We ran r2SCAN+rVV10 on SSe2Sm2 (Cmcm, No. 63) and found that its B0 is 75 GPa.
We ran r2SCAN+rVV10 on Cd2ZnS3 (Cc) and found that its B0 is 68 GPa.
When GePt7Rh16 (Cm, No. 8) is calculated with DFT (r2SCAN), the B0 is 273 GPa.
When Mn4P2Sc (P4_2/mnm, No. 136) is calculated with DFT (r2SCAN), the B0 is 97 GPa.
When Y4N3S (R-3m) is calculated with DFT (r2SCAN), the B0 is 142 GPa.
We ran r2SCAN+rVV10 on SSiTe (P2_1/c, No. 14) and found that its B0 is 13 GPa.
When Mo2Si3Ti3 (P6_3/mcm, No. 193) is calculated with r2SCAN+rVV10, the B0 is 190 GPa.
When BCoNY (P4/nmm, No. 129) is calculated with DFT (r2SCAN), the B0 is 207 GPa.
We ran DFT (r2SCAN) on Ga6Sc5Zr5 (Amm2, No. 38) and found that its B0 is 96 GPa.
When C5HfTa5 (C2/m, No. 12) is calculated with DFT (r2SCAN), the B0 is 290 GPa.
When NiO6SrTe (P312, No. 149) is calculated with r2SCAN+U, the B0 is 112 GPa.
When AlY2 (Pnma, No. 62) is calculated with DFT (r2SCAN), the B0 is 57 GPa.
When Sb2Te3 (antimony telluride) (C2/m, No. 12) is calculated with r2SCAN+D4, the B0 is 19 GPa. Experiment gives Sb2Te3 (R-3m) a bulk modulus of 40 GPa (equation of state with B' = 4.0).
When HfLi2N2 (P-3m1, No. 164) is calculated with DFT (r2SCAN), the B0 is 146 GPa.
We ran r2SCAN+rVV10 on Al4S7Zn (Pmn2_1, No. 31) and found that its B0 is 29 GPa.
We ran DFT (r2SCAN) on InSm5Zn4 (P4/mmm, No. 123) and found that its B0 is 59 GPa.